Calculated properties

At the r2SCAN+rVV10 level, Sr5Sn2P6 (Pbam) shows a volume of 27 Å³/atom.
At the PBE0 level, Sc2Ti2O7 (C2/m) shows a volume of 13 Å³/atom.
At the DFT-r2SCAN level, Ta2Fe3Be (R-3m) shows a volume of 13 Å³/atom.
At the DFT-r2SCAN level, FeCo5Al4 (P4/mmm) shows a volume of 11 Å³/atom.
According to optB86b-vdW, SrTl2 (P6_3/mmc) has a volume of 31 Å³/atom. Experiment gives it a volume of 30.53 Å³/atom (diffraction).
According to DFT-r2SCAN, Ba2Sr3Nb10O30 (P1) has a volume of 14 Å³/atom.
According to DFT-r2SCAN, Zr5Sn3Se (P6_3/mcm) has a volume of 22 Å³/atom.
At the DFT-r2SCAN level, CaCuSi2 (Cmcm) shows a volume of 17 Å³/atom.
At the DFT-r2SCAN level, CaPdIn2 (Cmcm) shows a volume of 23 Å³/atom.
At the rev-vdW-DF2 level, CaGaGe (P6_3/mmc) shows a volume of 22 Å³/atom. In the lab, it shows a volume of 22.31 Å³/atom (diffraction).
At the r2SCAN+rVV10 level, Ba4Bi2O (I4mm) shows a volume of 37 Å³/atom.
According to r2SCAN+U, ZnFe2Sb2O8(OH)2 (P2_1/c) has a volume of 12 Å³/atom.
According to r2SCANh, mercury(II) tellurite (P-1) has a volume of 16 Å³/atom.
At the DFT-r2SCAN level, chalcopyrite CdSnP2 (I-42d) shows a volume of 25 Å³/atom.
According to DFT-r2SCAN, Nb4Pd5 (I4/mmm) has a volume of 16 Å³/atom.
According to DFT-r2SCAN, L12-ordered NiPt3 has a volume of 14 Å³/atom.
At the r2SCAN+rVV10 level, HgTeSe2 (P42/ncm) shows a volume of 32 Å³/atom.
According to DFT-r2SCAN, Ti3Ta (Imm2) has a volume of 18 Å³/atom.
At the r2SCAN+rVV10 level, Ru2SeS3 (R-3) shows a volume of 16 Å³/atom.
According to DFT-r2SCAN, CeMgPd (P-62m) has a volume of 23 Å³/atom. In the lab, it shows a volume of 23.25 Å³/atom (diffraction).
At the DFT-HSE06 level, RuIr2Te6 (C2/m) shows a volume of 24 Å³/atom.
At the DFT-r2SCAN level, Hf2MnAl3 (R-3m) shows a volume of 17 Å³/atom.
According to DFT-r2SCAN, CaCoSi2 (Cmcm) has a volume of 17 Å³/atom.
At the DFT-r2SCAN level, Sr3Tm2Ge3O12 (Ia-3d) shows a volume of 14 Å³/atom.
At the DFT-r2SCAN level, Cd5SeS4 (Cmc21) shows a volume of 26 Å³/atom.
According to rev-vdW-DF2, Sb2Se (P-3m1) has a volume of 29 Å³/atom.
At the DFT-r2SCAN level, Li2ZnNb4O12 (P1) shows a volume of 11 Å³/atom.
According to DFT-r2SCAN, TaMoBeB (Amm2) has a volume of 11 Å³/atom.
At the r2SCANh level, CuNbO3 (C2/m) shows a volume of 14 Å³/atom. When it is measured, the volume is 13.54 Å³/atom (diffraction).
According to DFT-r2SCAN, Ag2Au9In (C2/m) has a volume of 18 Å³/atom.
At the DFT-r2SCAN level, BaAu2O4 (I4_1/a) shows a volume of 15 Å³/atom. In experiments on BaAu2O4 (I41/a), the volume is 15.14 Å³/atom (diffraction).
At the r2SCANh level, Ca3MoO6 (R-3) shows a volume of 14 Å³/atom.